orthorhombic Bi₂NbTa (Pmm2), -1% biaxial strain parallel to (010) | HSE06 hybrid DFT | average volume per atom 22 Å³ per atom
rhombohedral AlGa₃P₃Sb (R3m) | r2SCAN meta-GGA | average volume per atom 22 Å³ per atom
Ir2Si (P-62m) | SG4 | average volume per atom 14 Å³ per atom
Ca2LaTaO6 (R-3) | r2SCAN meta-GGA | average volume per atom 14 Å³ per atom
tetragonal PbTe₂ (I4/mcm) | DFT (PBEsol) | average volume per atom 32 Å³ per atom
trigonal Ge₁₁Si₅ (P3m1) | GFN1-xTB (tight binding) | average volume per atom 23 Å³ per atom
TiIr (P4/mmm) | PET-OMAD-S (machine-learned potential) | average volume per atom 15 Å³ per atom [observed: volume = 15.21 Å³/atom (diffraction)]
Zr6Ti4CuAg (I4/mmm) | HSE06 hybrid DFT | average volume per atom 20 Å³ per atom
monoclinic Pt₄Se₃S₅ (Pm) | BEEF-vdW (remark: doubtful: it relaxed to a cell whose proportions differ from the given one's by over 8%) | average volume per atom 23 Å³ per atom
trigonal SnTiTe₄ (P3m1), +0.75% biaxial strain parallel to (0001) | r2SCAN+rVV10 | average volume per atom 31 Å³ per atom
tetragonal Au₃Pt (P4/mmm) | r2SCAN meta-GGA | average volume per atom 17 Å³ per atom
tetragonal Mg₂RuSc₂ (I4/mmm) | r2SCAN meta-GGA | average volume per atom 21 Å³ per atom
orthorhombic Hg₂MgSSe₂ (Cmc2₁) | HISS | average volume per atom 27 Å³ per atom
PdPbF6 (R-3m) | DFT (PBEsol) | average volume per atom 13 Å³ per atom
tetragonal GaPd₂Mg (P4/mmm) | SevenNet-0 (machine-learned potential) | average volume per atom 16 Å³ per atom
L12 Pd₃V, +2.25% uniaxial strain parallel to [111] | HSE06 hybrid DFT (remark: not the ground state; doubtful) | average volume per atom 15 Å³ per atom [observed: unstrained Pd3V (I4/mmm): volume = 14.34 Å³/atom (diffraction)]
orthorhombic Zn₃Pd₃Mg₅Lu (Imm2) | WC | average volume per atom 17 Å³ per atom
trigonal Co₄Cu₃Ge₂ (P3̄m1) | HSE06 hybrid DFT (remark: doubtful) | average volume per atom 13 Å³ per atom
rhombohedral SnBaTe₂ (R3̄m) | DFT (PBEsol) | average volume per atom 37 Å³ per atom
CdTe, under 3 GPa | AM05 | average volume per atom 33 Å³ per atom [observed: CdTe (F-43m) at ambient pressure: volume = 34.01 Å³/atom (diffraction)]
tetragonal Mg₄Sb₂O (I4/mmm) | MACE-MPA-0 (machine-learned potential) | average volume per atom 19 Å³ per atom
orthorhombic SiC (Cmmm), under 3 GPa | PBEsol+D3(BJ) | average volume per atom 14 Å³ per atom [observed: SiC (R3m) at ambient pressure: volume = 10.35 Å³/atom (diffraction)]
tetragonal GeSi₂ (I4₁/amd), +2% uniaxial strain parallel to [100] | DFT (PBEsol) | average volume per atom 21 Å³ per atom
cubic AlTe (Fm3̄m) | r2SCAN+D3(BJ) | average volume per atom 24 Å³ per atom
tetragonal AlRhMo (I4mm) | HSE06 hybrid DFT | average volume per atom 14 Å³ per atom
CuPt-ordered Ga₂AsP | DFT (PBEsol) | average volume per atom 21 Å³ per atom
monoclinic Y₂La₂GePTe₂ (P2/m) | r2SCAN+D3(BJ)+SOC | average volume per atom 29 Å³ per atom
zinc-blende GaN (F-43m), -3% uniaxial strain along [111] | WC | average volume per atom 12 Å³ per atom [observed: unstrained GaN (P63mc): volume = 11.52 Å³/atom (diffraction)]
hexagonal WMoTe₄ (P6̄m2), superlattice with 1/1 periodicity | rVV10 | average volume per atom 27 Å³ per atom
K2AuBr2Cl2 (Cmmm) | HISS+SOC | average volume per atom 32 Å³ per atom
Ag2Zn2AlGaSe6 (P1) | r2SCAN+D4 | average volume per atom 24 Å³ per atom
rhombohedral Cd₅SSe₂Te₂ (R3m) | DFT (PBEsol) | average volume per atom 24 Å³ per atom